DFT results

With HSE06, we obtain for Ca3GeO in Pnma, No. 62 a computed least direct gap of 0.68 eV and a density of 3.30 g/cm³. In the lab, Ca3GeO (Imma) shows a band gap of 0.8 eV (powder, diffuse reflectance).

Calculations on InPb2Se2Br in Imm2, No. 44 with r2SCAN yield a volume of 31.4 Å³ per atom.

Calculations on monoclinic Li2ZrO3 in C2/c with r2SCAN+rVV10 yield a density-of-states mass of the electrons of 0.92 mₑ, an electron mass in the lightest direction of 0.52 mₑ, an electron mass in the heaviest direction of 2.43 mₑ, an electrons' distance to the next band at their edge of 1.47 eV, a density-of-states mass of the holes of 2.93 mₑ and a hole mass in the lightest direction of 1.65 mₑ.

With r2SCAN, we obtain for Rb2Sn2O3 in R-3m an electronic permittivity by r2SCAN of 4.55.